Computed values

CoSrS2 (P4/nmm, #129); PET-OMat-S (machine-learned potential); min. optical phonon freq. at Γ (imag. as negative) 57.99 cm⁻¹
AgAlSnTe4 (I-4); HSE06 (remark: doubtful: it includes the strain energy of another functional's geometry); heat of formation -0.36 eV/atom
MoHfZrN3 (I4mm, #107); r2SCAN; cell volume per atom 11.3 A^3/atom
In (I4/mmm, #139), +3% uniaxial strain along [001], other dimensions held; PBEsol; density of states within about 0.2 eV of the Fermi energy 0.425 states/eV per atom; ⟨vF⟩ 15.52 10⁵ m/s
ZrCo5Al2 (R-3m); PBEsol+DMFT; computed band gap 0.00 eV
VGaCo3Se8 (R3m, #160); PET-OMat-S (machine-learned potential); cell volume per atom 19.6 A^3/atom
AgC2N3 (Cmcm, #63); PET-MAD-S 1.6+D3(BJ) (machine-learned potential); Hill shear modulus 9.53 GPa; VRH-averaged elastic modulus E 25.17 GPa; polycrystalline Poisson's ratio ν (Hill average) 0.321; polycrystalline longitudinal elastic wave velocity vl 3.192 km/s; transverse sound velocity vt of the polycrystalline aggregate 1.640 km/s; ΘD (elastic) 229.2 K
Hf4CN3 (C2/c), +4.5% shear strain between [010] and [100]; r2SCAN; density of states within about 0.4 eV of the Fermi energy 0.252 states/eV per atom; total energy per atom referenced to zero strain 13.25 meV atom⁻¹; shearing stress 8.012 GPa
cubic TaC, -1.6% biaxial strain in the (001) plane; PBEsol; density of states within about 0.2 eV of the Fermi energy 0.297 states/eV per atom; ⟨vF⟩ 9.962 10⁵ m/s; total energy per atom referenced to zero strain 16.83 meV atom⁻¹; mean in-plane stress σ∥ (positive = tensile) -15.92 GPa
wadsleyite (Mg2SiO4); evGW0@r²SCAN; computed band gap 8.12 eV; vs expt.: Mg2SiO4 (forsterite, Pnma): band gap = 8.7 eV (300 K, normal-incidence specular reflectance)
GaPt2CaSi (P4/nmm, #129); PBEsol (remark: without LO-TO splitting); top zone-centre optical mode 385 cm⁻¹
AlGaN2 (P3m1), +1.2% uniaxial strain along [11-20]; GLLB-SC; computed band gap 3.95 eV
HgGe2SnS4 (Cmmm, #65); PBEsol; cell volume per atom 20.6 A^3/atom
Sr6SSe3Te2 (C2/m, #12); PBEsol (remark: doubtful: two programs disagree under PBEsol); computed band gap 1.71 eV
Bi3Sn4In4Sb (P-43m, #215), at 2 GPa; r2SCAN; lattice parameter a 7.250 angstrom; theoretical density 7.332 g cm⁻³; avg. NN distance rNN 3.115 angstrom; min. Bi–1NN distance 3.165 angstrom; longest Bi–X distance (X = first-shell neighbor) 3.165 angstrom; volume change -4.721 %
Au2MnIn (Fm-3m, #225), on the lattice of MgMnAu2; WC; magnetic moment per atom 0.95 Bohr magnetons per atom
Sn2PdBa (Cmcm, #63); MS-PBEl; density of states within about 0.2 eV of the Fermi energy 0.341 states/eV per atom
CoNi5Si3 (Amm2); MACE-MPA-0 (machine-learned potential); K0 194 GPa
Hf2SnSe6 (C2/m), +3.6% shear strain between [010] and [100]; HSE06; computed band gap 0.91 eV
NiPd3Mn2 (C2/m, #12), -2.4% uniaxial strain along [010]; r2SCAN; longest Mn–X distance (X = first-shell neighbor) 2.967 angstrom
Cs2CuTlF6 (Fm-3m), on the lattice of Rb2CuTlF6; r2SCAN; avg. NN distance rNN 2.252 angstrom; average distance from the Cs site to its 12 nearest neighbors 3.080 angstrom
CdPb3S3Se (R3m, #160); r2SCAN; theoretical density 7.370 g cm⁻³; avg. NN distance rNN 2.918 angstrom; lattice parameter a 4.165 angstrom; lattice parameter c 40.90 angstrom; average distance from the Cd site to its 6 nearest neighbors 2.801 angstrom
hexagonal Mn5Ge3 (P63/mcm, #193), +2.4% biaxial strain in the (0001) plane, other dimensions held; PBEsol; magnetic moment per atom 1.62 Bohr magnetons per atom; vs expt.: Mn5Ge3 (P63/mcm): net moment = 1.62 μB/atom (on a bulk sample)
AlGaInTe3 (Cm, #8), +2.4% biaxial strain in the (001) plane, other dimensions held; HSE06+D3; avg. NN distance rNN 2.636 angstrom; min. Te–1NN distance 2.638 angstrom; longest Te–X distance (X = first-shell neighbor) 2.864 angstrom
Cu2YAs2Te2O4 (I4/mmm, #139); HSE06+D3(BJ); computed band gap 0.00 eV
C5FeTe5 (C2/c, #15); LDA (remark: doubtful: it includes the strain energy of another functional's geometry); heat of formation 1.48 eV/atom
Pd5AuIn4 (P4/mmm), +2% biaxial strain in the (100) plane; r2SCAN; lattice parameter c 16.47 angstrom; theoretical density 11.34 g cm⁻³; avg. NN distance rNN 2.812 angstrom; min. Pd–1NN distance 2.764 angstrom; longest Pd–X distance (X = first-shell neighbor) 3.350 angstrom; strain perpendicular to the (100) plane -2.998 %
FeRuCaP2 (I-4m2, #119); r2SCAN; elastic tensor component C33 84.92 GPa; elastic tensor component C44 75.27 GPa; polycrystalline Poisson's ratio ν (Hill average) 0.177; polycrystalline longitudinal elastic wave velocity vl 6.039 km/s; transverse sound velocity vt of the polycrystalline aggregate 3.784 km/s; ΘD (elastic) 499.2 K
In2B2N3As (Imm2, #44); PET-OMat-S (machine-learned potential); heat of formation 0.15 eV/atom
RuW2 (P-3m1, #164), on the lattice of V2Ru; r2SCAN; elastic tensor component C33 894.6 GPa; elastic tensor component C44 132.5 GPa; polycrystalline Poisson's ratio ν (Hill average) 0.390; polycrystalline longitudinal elastic wave velocity vl 6.095 km/s; transverse sound velocity vt of the polycrystalline aggregate 2.591 km/s; ΘD (elastic) 369.0 K
Pt6Hf2B (Fm-3m, #225); WC; density of states within about 0.2 eV of the Fermi energy 0.980 states/eV per atom
AlGaNP (Pmn21, #31); r²SCAN+D3(BJ); 50th-percentile optical transition energy 5.564 eV